First-principles data

Within r²SCANh, AlO3Sc (No. 167) is found to have a calculated bandgap of 5.46 eV.
AlNi (Cmmm) was studied in BEEF-vdW, where its mean density of states in a window of roughly ±0.4 eV centred on EF equals 0.427 states/eV per atom.
Ag2Li2S4Ti (No. 121) was studied in DFT-PBEsol, where its compression modulus equals 34 GPa.
N2OZr2 (No. 139) (+0.8% biaxial strain in the (001) plane) was studied in DFT-HSE06, where its calculated minimum direct energy gap equals 2.947 eV.
Within DFT-HSE06, Cu2GaMg (No. 123) (+2.4% shear strain between [100] and [001]) is found to have a calculated bandgap of 0.00 eV.
Ba4LuO10Y3 (No. 8) (-3% biaxial strain in the (010) plane) was studied in DFT-HSE06, where its calculated minimum direct energy gap equals 3.966 eV.
Within r²SCAN+D4, HgTe (P3221) (+2.4% shear strain between [11-20] and [0001]) is found to have an E(ε) − E(0) of 0.973 meV atom⁻¹ and a shear stress component of 0.413 GPa.
Within PBEsol+D3, FI3 (No. 36) is found to have an average electron effective mass of 0.29 m_e.
Ag2BaTe2 (No. 164) was studied in DFT-r2SCAN, where its harmonic mean of the directional hole effective masses equals 0.256 m_e.
Within RPA@r²SCAN, MoRhRuSi (No. 139) (remark: doubtful: the cell and its end members may not have kept one structure) is found to have an enthalpy of mixing ΔH_mix from the P4/mmm end members MoRu2Si and MoRh2Si of -30.80 meV atom⁻¹.
Within DFT-PBEsol, CaMg2Se3 (No. 71) (remark: without LO-TO splitting) is found to have a maximum zone-center phonon frequency (no LO-TO splitting) of 250 cm-1.
Cl2F2InRb (No. 123) was studied in DFT-HSE06, where its calculated minimum direct energy gap equals 5.091 eV and its median photon energy hν for optical transitions equals 12.09 eV.
AlBa2O5Sc (No. 74) was studied in LAK (remark: doubtful: it includes the strain energy of another functional's geometry), where its ΔHf equals -3.41 eV per atom.
Within DFT-PBEsol, Cu4Sn (I4/m) is found to have a lowest ω_opt(Γ) (< 0 if imaginary) of 104.5 cm-1.
C6V5Zr (No. 123) was studied in WC, where its mean density of states in a window of roughly ±0.4 eV centred on EF equals 0.554 states/eV per atom.
La2O6PtZn (No. 148) was studied in MACE-MPA-0 (machine-learned potential), where its volume per atom equals 12.9 A^3/atom.
CoO2Sn (No. 194) was studied in DFT-PBEsol, where its calculated bandgap equals 0.00 eV.
O9Sr3Ti2Zr (No. 164) (-1.2% biaxial strain in the (0001) plane) was studied in DFT-r2SCAN (remark: without LO-TO splitting), where its maximum zone-center phonon frequency (no LO-TO splitting) equals 873 cm-1.
PdGa (Pm-3m) was studied in PET-MAD-S 1.6 (machine-learned potential), where its volume per atom equals 14.5 A^3/atom. When PdGa (P213) is measured, the volume is 14.68 Å³/atom (295 K, diffraction).
CdPbSnSe2Te (Imm2) was studied in HSE12s (remark: doubtful: the cell and its end members may not have kept one structure), where its enthalpy of mixing ΔH_mix from the Immm end members Pb2SnSe2Te and Cd2SnSe2Te equals 5.223 meV atom⁻¹.
Within DFT-r2SCAN, MgSb2Sr2 (No. 36) (-2.4% uniaxial strain along [001], other dimensions held) (remark: without LO-TO splitting) is found to have a maximum zone-center phonon frequency (no LO-TO splitting) of 258 cm-1.
Within DFT-HSE06, Cl6K2Pb (No. 164) is found to have a calculated bandgap of 2.64 eV.
ordered Mg0.5Cd0.5Se (No. 8) (at 1 GPa) was studied in DFT-r2SCAN, where its total (electronic + ionic) dielectric constant equals 7.9.
Ca2Zn2AsS2Cl (Imm2) was studied in WC (remark: doubtful: it relaxed to a cell whose proportions differ from the given one's by over 8%), where its harmonic mean of the directional hole effective masses equals 0.557 m_e.
CFe2Ga2Y (No. 123) was studied in MACE-MPA-0 (machine-learned potential) (remark: without LO-TO splitting), where its maximum zone-center phonon frequency (no LO-TO splitting) equals 528 cm-1.
ordered Cs0.25K0.75H (No. 139) (+2.4% biaxial strain in the (001) plane) was studied in r²SCAN+D3(BJ), where its calculated minimum direct energy gap equals 2.990 eV.
Within r²SCAN+D3(BJ)-ATM, K3ORb3S2 (No. 42) is found to have an average electron effective mass of 0.39 m_e.
Within AM05, InNi2Ti (No. 225) (remark: without LO-TO splitting) is found to have a maximum zone-center phonon frequency (no LO-TO splitting) of 227 cm-1.
As2In3N (No. 156) (-2% biaxial strain in the (10-10) plane) was studied in DFT (LDA), where its mean density of states in a window of roughly ±0.2 eV centred on EF equals 0.115 states/eV per atom, its E(ε) − E(0) equals 6.682 meV atom⁻¹ and its ⟨σ∥⟩ (tension positive) equals -2.331 GPa.
Ba2GeO6Zr (No. 225) (on the lattice of Ba2ZrSnO6) was studied in revPBE0, where its calculated bandgap equals 5.35 eV.
Within optB88-vdW, CaWO4 (I41/a) (+2% uniaxial strain along [001]) is found to have a volume per atom of 13.4 A^3/atom. Experimentally, unstrained CaWO4 (I41/a) has a volume of 13.04 Å³/atom (298 K, diffraction).
BiClS2Sr (No. 12) was studied in DFT-PBEsol (remark: without LO-TO splitting), where its maximum zone-center phonon frequency (no LO-TO splitting) equals 291 cm-1.